compound	symmetry	functional	result	experiment
La2Si2O7	C2/m	r2SCAN	average volume per atom 15 Å³/atom	La2Si2O7 (P-1): volume = 13.17 Å³/atom (diffraction)
monoclinic UGeV₂O₁₀	C2/c, No. 15	r2SCAN	average volume per atom 12 Å³/atom	-
orthorhombic Hf₃AlN	Cmcm, No. 63	r²SCAN+rVV10	spectral width of the hyperbolic region 0.00 eV; chroma C* 3; CIE L* 75; CIELAB red–green component 0.00; b* 3; lowest plasma energy ħω_p over all polarisations 1.88 eV	-
tetragonal KCdI	P4/nmm, No. 129	HSE06	formation energy -0.7 eV atom⁻¹	-